DFT results

MACE-MPA-0 (machine-learned potential) predicts that Ta$_{5}$N$_{6}$ (P6$_{3}$/mcm) has an enthalpy of formation of -1.2 eV/atom.
PBE gives Al$_{2}$NiPt (P2$_{1}$) (under biaxial strain of +0.8% in the (010) plane) (remark: doubtful) a DOS within ~0.2 eV of E$_{F}$ of 0.227 states/eV per atom.
GFN1-xTB (tight binding) gives SiC$_{4}$ (R3m) (under biaxial strain of +1% in the (0001) plane) an energy relative to the unstrained structure of 3.399 meV/atom and a mean in-plane stress σ$_{∥}$ (positive = tensile) of 7.025 GPa.
PBEsol predicts that Al$_{5}$Ag$_{2}$IrRu (Pmm2) has a DOS within ~0.2 eV of E$_{F}$ of 0.684 states/eV per atom, a spin polarization P close to the Fermi level of -21.37 % and a largest local magnetic moment (spin contribution) of 0.616 μB.
WC predicts that Au5Sb (R32) (-0.8% biaxial strain in the (0001) plane) has a DOS within ~0.2 eV of E$_{F}$ of 0.319 states/eV per atom.
PBE+D3 gives AgBa$_{2}$Sb (Fm$\bar{3}$m) (remark: doubtful) a min. optical phonon freq. at Γ (imag. as negative) of 72.66 cm^-1.
PBE gives WVN$_{2}$ (P$\bar{3}$m1) a cell volume per atom of 9 Å³/atom.
GFN1-xTB (tight binding) predicts that ordered W$_{0.25}$Mo$_{0.75}$S$_{1.25}$Se$_{0.75}$ (Cm) (under biaxial strain of +2.4% in the (100) plane) has an electron effective mass of 0.81 m0.
PBEsol gives SnInAg$_{7}$Au (Pm) (+1.6% uniaxial deformation along [001]) a computed VBM–CBM gap of 0.0 eV.
SCAN predicts that AuBiSn2O6 (Pmm2) has a computed VBM–CBM gap of 0.8 eV.
r2SCAN+rVV10 gives MgY4P4O (P-43m) a computed min. direct gap of 0.376 eV.
GFN1-xTB (tight binding) predicts that Al$_{3}$Ga$_{3}$As$_{5}$Sb (P3m1) (under biaxial strain of +2% in the (0001) plane) (remark: without LO-TO splitting) has a highest phonon wavenumber at q = 0 (without LO–TO splitting) of 343 cm^-1.
PBE0@PBE predicts that Mg2ZnO3 (P-3m1) has a computed VBM–CBM gap of 4.7 eV.
r2SCAN+rVV10 predicts that ZrSiO (P4/nmm) (remark: doubtful: it includes the strain energy of another functional's geometry) has an enthalpy of formation of -2.0 eV/atom.
HSE06@PBE predicts that GeSi$_{2}$N$_{4}$ (R3m) (pressurized to 10 GPa) has a computed min. direct gap of 4.211 eV.
PBE gives InAlSb2 (P3m1) (+2.4% biaxial strain in the (0001) plane, other dimensions held) a computed VBM–CBM gap of 0.0 eV.
optB86b-vdW predicts that Sn$_{4}$Mn$_{6}$LuGe$_{2}$ (P6/mmm) has a net spin moment of 0.9 μB/atom.
PBEsol gives ReBaH$_{9}$ (P6$_{3}$/mmc) a cell volume per atom of 10 Å³/atom.
r2SCAN gives PbV$_{3}$ (P6$_{3}$/mmc) (under biaxial strain of +0.5% in the (0001) plane) a computed VBM–CBM gap of 0.0 eV. When unstrained PbV3 (A15, Pm-3n) is measured, the band gap is 0 eV (a metal, no gap).
PBEsol predicts that CoNiO$_{2}$ (R$\bar{3}$m) has a cell volume per atom of 9 Å³/atom.
RPBE gives a sheet of P an E$_{vac}$ − E$_{CBM}$ of 4.0 eV.
PW91 gives a sheet of W2S3Se (+4% biaxial strain in its plane) a harmonic mean of the directional hole effective masses of 1.347 m0.
BLYP predicts that Mg$_{3}$SeTe$_{2}$ (P3m1) (under biaxial strain of +1% in the (0001) plane) has a cell volume per atom of 33 Å³/atom.
PBEsol gives Ru2C3 (P63/mmc) a DOS within ~0.2 eV of E$_{F}$ of 0.572 states/eV per atom.
PET-OMAD-S (machine-learned potential) gives Al$_{3}$Cu$_{3}$Ir$_{2}$ (P$\bar{6}$m2) a B$_{0}$ of 162 GPa.
MACE-MPA-0 (machine-learned potential) predicts that CoMn$_{2}$Li$_{2}$O$_{8}$ (C2/m) (+2% biaxial strain in (001), no Poisson relaxation) has an energy relative to the unstrained structure of 7.234 meV/atom and a mean in-plane stress σ$_{∥}$ (positive = tensile) of 5.275 GPa.
r2SCAN predicts that rock-salt KBr (Fm$\bar{3}$m) has a polycrystalline shear modulus in the Voigt-Reuss-Hill approximation of 8.72 GPa, an E$_{Hill}$ of 22.17 GPa, an elastic constant C$_{11}$ of 39.20 GPa, an elastic constant C$_{12}$ of 4.60 GPa and an elastic constant C$_{44}$ of 5.30 GPa. In the lab, KBr (Fm-3m) shows a shear modulus of 8 GPa (polycrystal, 97% dense), a Young's modulus of 26.9 GPa (cubic, single crystal), a C11 of 34.68 GPa (cubic, single crystal, 298 K), a C12 of 5.6 GPa (rocksalt) and a C44 of 5.05 GPa (single crystal, 293 K, ultrasonic).
GFN1-xTB (tight binding) predicts that AlGa$_{6}$P$_{7}$ (R3m) (under uniaxial strain of +3% in the [11$\bar{2}$0] direction, other dimensions fixed) has an energy relative to the unstrained structure of 7.470 meV/atom and a stress along the uniaxial loading direction (positive for tension) of 3.464 GPa.
MACE-MPA-0+D3(BJ) (machine-learned potential) gives ordered Cd$_{0.25}$Zn$_{0.75}$O (P$\bar{4}$3m) a min. optical phonon freq. at Γ (imag. as negative) of 91.90 cm^-1.
LDA gives SrHg (Pm-3m) a cell volume per atom of 29 Å³/atom. In experiments on SrHg (Pm-3m), the volume is 30.93 Å³/atom (diffraction).
WC gives HfPbBa$_{2}$O$_{6}$ (P4/mmm) an electron effective mass of 0.25 m0.
LDA gives Sn$_{4}$Ge$_{3}$Si$_{5}$ (Cm) (+2% biaxial strain in (010), no Poisson relaxation) a DOS within ~0.4 eV of E$_{F}$ of 0.071 states/eV per atom, an energy relative to the unstrained structure of 9.034 meV/atom and a mean in-plane stress σ$_{∥}$ (positive = tensile) of 2.688 GPa.